CHGNet 0.3.0 (machine-learned potential) run on MoRu11 (space group Pmm2, orthorhombic) finished: volume per atom = 14.1 A^3/atom
GGA-PBE run on L10 FeNi, relaxed from Cmmm finished: volume per atom = 11.3 A^3/atom; vs experiment: volume 11.49 Å³/atom (diffraction)
DFT-LDA run on W3MoS8 (space group Pmm2) finished: volume per atom = 17.0 A^3/atom
MACE-MPA-0 (machine-learned potential) run on Ti2PbGeO6 (space group P4mm, tetragonal) finished: volume per atom = 14.2 A^3/atom
GGA-PBE run on NiV2 (space group Fm-3m, cubic), under 12 GPa finished: volume per atom = 13.6 A^3/atom
GFN1-xTB (tight binding) run on Pt3NbS6Se2 (space group P2/m, monoclinic) finished: volume per atom = 17.1 A^3/atom
GFN1-xTB (tight binding) run on Ti3ZrSe8 (space group P-4m2, tetragonal), (100)-plane biaxial strain: -1% finished: volume per atom = 22.6 A^3/atom
PET-OMat-S (machine-learned potential) run on Cu4AgNi (space group Cm, monoclinic) finished: volume per atom = 12.6 A^3/atom
PET-OMat-S (machine-learned potential) run on In3O4 (space group Fd-3m, cubic) finished: volume per atom = 14.7 A^3/atom
GGA-PBEsol run on MoReNa2O6 (space group R-3, rhombohedral) finished: volume per atom = 11.5 A^3/atom
GGA-PBE run on matlockite-type SrFBr (space group P4/nmm) finished: volume per atom = 22.7 A^3/atom
PBE+U run on Ni6GdAs4 (space group P-6m2, hexagonal) finished: volume per atom = 14.1 A^3/atom